Simulation summary

## Cu3AsS4 in Pmn2_1, Ni_{Cu} center (site 1 of 2), 1 out of 12
DFT-HSE06 results
calculated largest Eg near the Fermi energy: 0.783 eV
calculated energy gap between occupied and unoccupied states: 0.000 eV
experimental value: undoped Cu3AsS4 (Pmn21): band gap = 1.24 eV

## keatite (SiO2)
r²SCAN+D3(BJ)-ATM results
calculated largest Eg near the Fermi energy: 6.400 eV
calculated energy gap between occupied and unoccupied states: 6.400 eV
experimental value: SiO2 (phase not stated): band gap = 9.0 eV (300 K)

## K2SnSeTe in P2_1/m
PBEsol+D3 results
calculated largest Eg near the Fermi energy: 0.881 eV
calculated energy gap between occupied and unoccupied states: 0.881 eV

## Cd5Hg2Te7 in Cm, V_{Hg}^0 center (site 1 of 2), 42-atom host supercell
DFT-HSE06 results
remark: doubtful
calculated largest Eg near the Fermi energy: 0.672 eV

## KAsSe2 in Cc
B1WC results
calculated largest Eg near the Fermi energy: 2.396 eV
calculated energy gap between occupied and unoccupied states: 2.396 eV

## SrBi2O6 in P-31m
DFT-HSE06 results
calculated largest Eg near the Fermi energy: 2.759 eV
calculated energy gap between occupied and unoccupied states: 2.759 eV
experimental value: optical gap = 2.0 eV (diffuse reflectance)

## Li2PbF6 in R3, Ni substituting for Li (site 1 of 2), 1 in 8
HISS results
remark: doubtful: the moment doesn't fit the electron count, so bands are partly filled on this k-mesh
calculated largest Eg near the Fermi energy: 4.032 eV
calculated energy gap between occupied and unoccupied states: 0.000 eV
net magnetic moment of the simulation cell (spin only): 2 Bohr magnetons
maximum spin magnetic moment on a single atom: 1.811 Bohr magnetons

## Cd4SSeTe2 in Amm2, Te_{S}^0 center, 32-atom host supercell
DD-r²SCANH results
calculated largest Eg near the Fermi energy: 1.718 eV
calculated energy gap between occupied and unoccupied states: 1.718 eV

## high-temperature BaSiO3
DFT-HSE06 results
calculated largest Eg near the Fermi energy: 6.351 eV
calculated energy gap between occupied and unoccupied states: 6.351 eV

## MgCr3VS8 in R3m, Sn_{Cr} center, 1 out of 6
GW (G0W0@r²SCAN) results
calculated largest Eg near the Fermi energy: 1.093 eV
calculated energy gap between occupied and unoccupied states: 1.093 eV

## spinel SnGe2N4
DFT (LDA) results
calculated largest Eg near the Fermi energy: 1.590 eV
calculated energy gap between occupied and unoccupied states: 1.590 eV

## zinc-blende AlN, Co_{Al} center, 1 out of 27
DFT-PBEsol results
remark: doubtful
calculated largest Eg near the Fermi energy: 0.856 eV
experimental value: undoped AlN (zincblende, F-43m): band gap = 5.34 eV